| formula | symmetry | case | experiment | functional | remark | result |
|---|---|---|---|---|---|---|
| SnGe5C2 | Cmm2 | at 6 GPa | - | HSE06 | doubtful: the cell's symmetry or starting geometry may have kept it from a lower structure | density of states within about 0.2 eV of the Fermi energy 0.168 states/eV per atom |
| ordered Ga0.2Al0.8As0.2Sb0.8 | R3m | -1.5% equibiaxial strain in (0001) | - | PBEsol | - | strain perpendicular to the (0001) plane 0.855 % |
| MgScInGa | Pmmm | - | - | PBEsol | - | polycrystalline Poisson's ratio ν (Hill average) 0.208; polycrystalline longitudinal sound velocity 4.998 km/s; speed of sound (shear waves, polycrystal) 3.036 km/s; Θ_D (elastic) 371.2 K |
| Al3BP3Sb | Amm2 | - | - | HSE06 | - | electron band mass 0.34 mₑ |
| Mg2PtGaO6 | R3 | - | - | r2SCAN | - | density of states within about 0.4 eV of the Fermi energy 0.442 states/eV per atom |
| ordered Sn0.4Ge0.6S0.4Se0.6 | R3m | -2.25% [0001] uniaxial strain | - | HSEsol | - | calculated minimum direct band gap 0.402 eV |
| AgNi2Si | I4/mcm | - | - | r2SCAN | - | density of states within about 0.4 eV of the Fermi energy 0.459 states/eV per atom |
| Li2Cu2SeTe | P-6m2 | - | - | PBEsol | - | incompressibility 46 GPa |
| LaAlGe | P6/mmm | - | - | WC | - | density of states within about 0.2 eV of the Fermi energy 0.345 states/eV per atom |
| ordered SrSe0.4S0.4Te0.2 | Cm | - | - | r2SCAN+D4 | doubtful: it includes the strain energy of another functional's geometry | formation energy -2.34 eV/atom |
| LaAl4 | I4/mmm | - | LaAl4 (β'): formation enthalpy -176 kJ/mol | TPSS | doubtful: it includes the strain energy of another functional's geometry | formation energy -0.33 eV/atom |
| Au2Al | C2/m | - | - | PBEsol+D3 | - | density of states within about 0.2 eV of the Fermi energy 0.245 states/eV per atom |
| WNi6Zn | P4/mmm | +2% equibiaxial strain in (001) | - | PBEsol | without LO-TO splitting | top zone-centre optical mode 281 cm^-1 |
| NbVTa2 | Fm-3m | - | - | PBEsol | - | frequency of the lowest Γ-point optical mode (negative values denote imaginary frequencies) 124.5 cm^-1; electron-phonon coupling strength λ 1.114; electronic mean free path at room temperature 2.455 nm |
| ordered Hf0.75Zr0.25Se2 | P-3m1 | - | - | LDA | - | calculated E_gap 0.29 eV |
| CaMg2Te3 | Cmcm | - | - | PBEsol | doubtful: the cell and its end members may not have kept one structure | ΔH_mix relative to MgTe (P63mc) and CaTe (P63mc) 45.41 meV atom⁻¹ |
| YScSb2O8 | I-4m2 | - | - | HISS | - | electron band mass 0.47 mₑ |
| NaAsS2 | Pm | - | NaAsS2 (P21/c): band gap 2.23 eV | B1WC | - | calculated minimum direct band gap 1.079 eV |
| Rb3LaBr6 | R-3 | - | - | DSH | - | calculated minimum direct band gap 7.828 eV |
| TiSi2O6 | C2 | - | - | r2SCAN | - | volume per atom 14.3 Å³/atom |
| NbPtSi | P63mc | - | - | PBEsol | doubtful | electronic mean free path at room temperature 1.836 nm |
| Ti3Co2Cu | P4/mmm | -3% equibiaxial strain in (001) | - | r2SCAN | without LO-TO splitting | top zone-centre optical mode 298 cm^-1 |
| BaCuInSi2 | I-4m2 | lattice parameters set to BaCuAlSi2 values | - | PBEsol | without LO-TO splitting | top zone-centre optical mode 435 cm^-1 |
| MgHfZnGa | Pmmm | +2.25% equibiaxial strain in (010) | - | LDA | - | density of states within about 0.2 eV of the Fermi energy 0.352 states/eV per atom; average band velocity magnitude at E_F 5.969 10⁵ m/s |